Q: What does PBEsol give for SiS₂ (silicon disulfide) (space group C2/m)?
A: The elastic Debye temperature is 517.8 K.

Task: estimate the r2SCAN+D3(BJ) result for Nb₃S₄Se₄Ti (space group P3m1) (at 1.5 gigapascals).
Answer: calculated band gap 0.00 eV

Q: What does PET-OMat-S (machine-learned potential) give for K2AuLiTe2 (space group C2/m)?
A: The bulk modulus is 12 GPa.

Q: What does WC give for NiSi2 (space group Fm-3m) (+1.5% biaxial strain in the (001) plane)?
A: The density of states within about 0.2 eV of the Fermi level is 0.297 states/eV per atom, the mean Fermi velocity is 6.797 10⁵ m/s, the energy relative to the unstrained cell is 2.733 meV/atom and the mean in-plane stress, positive in tension is 2.158 GPa.

Task: estimate the r2SCANh result for Cd3HgS4 (space group Pmm2).
Answer: calculated smallest direct gap 1.586 eV

Q: What does GW (G0W0 from HSE06) give for GeCl3 (space group R-3)?
A: The calculated smallest direct gap is 7.058 eV and the median energy of the optical transitions is 12.45 eV.

Q: What does r2SCANh give for β-calcium nitride?
A: The calculated smallest direct gap is 1.904 eV.
When Ca3N2 (α, anti-bixbyite, Ia-3) is measured, the band gap is 1.55 eV.

Q: What does MACE-MPA-0 (machine-learned potential) give for Al₃O₂Sc₉ (space group P3̄m1) (-3.6% axial strain in the [112̄0] direction)?
A: The energy relative to the unstrained cell is 10.34 meV/atom and the uniaxial stress, positive in tension is -5.095 GPa.

Task: estimate the MS2 result for HfIr₇ (space group Fm3̄m) (remark: doubtful: it includes the strain energy of another functional's geometry).
Answer: energy of formation -0.36 eV per atom

Task: estimate the HSE06 result for 1T-tin diselenide (space group P3̄m1).
Answer: calculated band gap 1.20 eV
Experiment gives SnSe2 (P-3m1) a band gap of 1.02 eV.

Task: estimate the optB88-vdW result for CrPbRh₂ (space group I4/mmm) ((001) in-plane biaxial strain of +2%).
Answer: density of states within about 0.4 eV of the Fermi level 0.706 states/eV per atom and largest spin moment on one atom 3.026 μB

Task: estimate the PBEsol result for Nb2V3Mo (space group R-3m) (-1% biaxial strain in the (0001) plane).
Answer: volume 15.1 Å³ per atom

Q: What does PBEsol give for Ge₄Si₇Sn (space group P3m1)?
A: The calculated band gap is 0.00 eV.

Task: estimate the r2SCAN result for ScTe (scandium monotelluride) (space group P6₃/mmc) ((0001) in-plane biaxial strain of -1%).
Answer: lattice constant a 4.090 Å, lattice constant c 13.90 Å, density 5.693 g/cm³, mean distance to the nearest neighbour 2.912 Å, shortest distance from Sc to its first shell of neighbours 2.892 Å and longest distance from Sc to its first shell of neighbours 2.972 Å
In the lab, unstrained ScTe (P63/mmc) shows a = 4.097, c = 13.602 Å (293 K, diffraction). In the lab, unstrained ScTe (hexagonal, P63/mmc) shows a density of 5.65 g/cm³ (298 K).

Task: estimate the r2SCAN result for CoRh₅ (space group P3̄m1) (biaxially strained by +1% in the (0001) plane, cell otherwise fixed) (remark: doubtful).
Answer: orbital moment of the most magnetic element 0.107 μB, energy relative to the unstrained cell 5.234 meV/atom and mean in-plane stress, positive in tension 6.006 GPa

Task: estimate the SOGGA11 result for Nb₂PtS₄Se₂ (space group C2/m) ((010) in-plane biaxial strain of -2.4%).
Answer: density of states within about 0.2 eV of the Fermi level 0.171 states/eV per atom

Task: estimate the MACE-MPA-0 (machine-learned potential) result for CdHgS₂ (space group P2₁).
Answer: energy relative to the Pna21 order 0.292 meV/atom

Q: What does PBEsol give for ClF₃PdTl₂ (space group Amm2)?
A: The bulk modulus is 24 GPa.

Q: What does r2SCAN+D3(BJ) give for C₂₂H₁₈N₂O₂S₄ (space group P2₁/c)?
A: The shortest distance from C to its first shell of neighbours is 1.083 Å and the longest distance from C to its first shell of neighbours is 1.503 Å.

Q: What does HSE06 give for Pd₂RuSc₄Zn (space group R3̄m)?
A: The calculated band gap is 0.00 eV.

Task: estimate the EAM (force field) result for Ag₃Mg (space group Pmmn).
Answer: shear modulus (Hill average) 21.01 GPa, Young's modulus (Hill average) 58.28 GPa, Poisson's ratio (Hill average) 0.387, longitudinal speed of sound in a polycrystal 3.793 km/s, transverse speed of sound in a polycrystal 1.630 km/s and elastic Debye temperature 208.2 K

Task: estimate the PBEsol result for Ru₅Si₄W (space group P4/mmm).
Answer: shear modulus (Hill average) 124.0 GPa, Young's modulus (Hill average) 325.7 GPa, elastic constant C11 544.8 GPa, elastic constant C12 146.8 GPa, elastic constant C13 185.0 GPa and elastic constant C33 489.7 GPa

Q: What does PBEsol give for HgTe (space group F-43m)?
A: The volume is 34.6 Å³ per atom.
Experiment gives it a volume of 33.85 Å³/atom (diffraction).

Q: What does r2SCAN give for In7NAs6 (space group R3m) (-1.6% biaxial strain in the (0001) plane)?
A: The strain normal to the (0001) plane is 0.962 %.